Computed values

According to r²SCAN, Zr3MgN4(100) in I4/mmm, #139 (4.5-Å-thick slab) has a work function φ of 1.88 eV. At the PBEsol+SOC level, RuRbCsCl4Br2 in I-4m2, #119 shows a magnetization M of 0.22 μB per atom. At the r²SCAN level, C substituting for B in LaCoBN in P4/nmm (1 in 8) shows a density of electronic states g(E) within roughly 0.4 eV on either side of the Fermi level of 0.193 states/eV per atom. According to GAM, Ga4Sr3 in Immm, #71 (remark: doubtful: it includes the strain energy of another functional's geometry) has a ΔHf of -0.15 eV/atom. At the TM level, a Zr atom occupying a Sc lattice site (ZrSc) in InPt2ScSr in I-4m2, #119 (1 out of 5) (remark: doubtful: it includes the strain energy of another functional's geometry) shows an energy of substitution of 0.43 eV. At the PBE0@PBE level, WSSe in P-6m2 shows a calculated widest band gap in the vicinity of the Fermi level of 1.874 eV and a calculated electronic gap between occupied and empty levels of 1.874 eV. Measurements on WSSe (P3m1) find an optical gap of 1.9 eV (film, 1 layer, 0 K, photoluminescence). At the GGA-PBEsol level, a neutral Mg-on-Pd antisite (MgPd) (5-fold site) in Pd3MgSr2Ge4 in P-4m2, #115 (30-atom supercell) shows a density of electronic states g(E) within roughly 0.4 eV on either side of the Fermi level of 0.468 states/eV per atom. At the r²SCAN level, CuV3(100) in Cmmm, #65 (9.2-Å-thick slab) shows a density of electronic states g(E) within roughly 0.2 eV on either side of the Fermi level of 0.989 states/eV per atom.